Computed values

- tetragonal Ga2Mn3V3N2 in P-4m2, -1.5% isotropic strain within the (110) plane: vdW-DF-cx average DOS within approximately ±0.2 eV of the Fermi level 0.846 states/eV per atom, spin polarization near E_F -3.39 %, highest spin moment of any atom 1.972 μ_B
- orthorhombic GeC2O6 in C222: HSE06 theoretical band-gap energy 6.52 eV
- B4AlNP4 in R3m: PBEsol directionally averaged hole effective mass (harmonic mean) 0.415 m₀
- trigonal ordered GaP0.5As0.5 in P3m1, at the lattice parameters of Al2PAs: GLLB-SC electron band mass 0.17 m₀
- KCdF3 in Pm-3m, on the lattice of KZnF3: r2SCAN+D4 electron band mass 0.47 m₀
- NbRh in Pmma: r2SCAN volume per atom 15.7 Å³ per atom [lab value: volume = 15.25 Å³/atom (diffraction)]
- MgHg3Te4 in Pm: MACE-MPA-0 (machine-learned potential) volume per atom 36.5 Å³ per atom
- trigonal Cu2NiCo2 in P3m1, ε_[0001] = -0.75%, uniaxial: PBEsol (remark: doubtful) average DOS within approximately ±0.2 eV of the Fermi level 0.838 states/eV per atom, spin polarization near E_F -60.01 %, E(ε) − E(0) 0.582 meV atom⁻¹